MoP (P-6m2, No. 187), uniaxial [1-100] strain of +0.8% | r²SCAN | volume per atom: 14.5 Å³ per atom; vs experiment: unstrained MoP (P-6m2): volume = 14.35 Å³/atom (diffraction)